Calculated properties

TiSSe (#187), P-6m2 order with 0% unlike pairs by rev-vdW-DF2 → cell volume per atom 20.5 Å3/atom
EuAg2O2 (I41/amd) by PBE+U → max. atomic spin moment ms 6.720 μB
MgZnO2 (#156) by vdW-DF2 → calculated direct band gap 1.954 eV; vs lab value: MgZnO2 (alloy, P63mc): band gap = 4.5 eV (film)
Pb2SSe (#25) by PW91 → calculated band gap Eg 0.46 eV; vs lab value: PbS0.5Se0.5 (alloy, Fm-3m): band gap = 0.33 eV (300 K)
TaMoTe4 (P2/m) by optB86b-vdW → DOS near EF (about ±0.2 eV) 0.568 states/eV per atom
Ti2MoN3 (#139), at 16 GPa by PBE → DOS near EF (about ±0.2 eV) 0.511 states/eV per atom
Cd6S3Se2Te (P2/m) by PET-OMat-S (machine-learned potential) → polycrystalline shear modulus in the Voigt-Reuss-Hill approximation 19.25 GPa, Hill Young's modulus EH 49.03 GPa
RbKCu2O4 (#38), +0.8% biaxial strain in the (001) plane by PBEsol → calculated band gap Eg 0.79 eV
ScAlN2 (#12) by HSE06 → calculated band gap Eg 1.91 eV
beta-H2CoO2, +1.6% biaxial strain in the (0001) plane by LDA → spin polarization ratio near the Fermi energy -100 %, max. atomic spin moment ms 2.528 μB
Pb3S2Se (#164) by PBEsol → lattice parameter a 4.215 Å, lattice parameter c 20.67 Å, crystal density 7.986 g/cc, average nearest-neighbour interatomic distance 2.974 Å
KSn4P3O12 (#161), -2.4% biaxial strain in the (0001) plane by revTPSS → conduction-band effective mass 1.55 m_0